With DFT (r2SCAN), we obtain for B2 Fe5 Si1 [#140] a volume per atom of 9.9 Å3/atom.
Calculations on Ga1 Lu1 O6 W1 [#149] with hybrid DFT (HSE06) yield a volume per atom of 11.9 Å3/atom.
With DFT (r2SCAN), we obtain for I1 Tl1 [#87] a volume per atom of 55.4 Å3/atom. When I1 Tl1 (Pm-3m) is measured, the volume is 36.99 Å³/atom (diffraction).
Calculations on GdGa2 [P6/mmm] with DFT (r2SCAN) yield a volume per atom of 21.3 Å3/atom. When it is measured, the volume is 21.30 Å³/atom (diffraction).
Calculations on B2 Co1 Cr1 [#26] with DFT-PBE yield a volume per atom of 8.2 Å3/atom.
With HSEsol, we obtain for Br6 K2 Pt1 [#14] a volume per atom of 30.2 Å3/atom. In the lab, Br6 K2 Pt1 (Fm-3m) shows a volume of 30.80 Å³/atom (diffraction).
With DFT (r2SCAN), we obtain for Mo3 Na1 S3 [#176] a volume per atom of 19.5 Å3/atom.
Calculations on V2B4O11 [P1] with r²SCAN+U yield a volume per atom of 29.7 Å3/atom.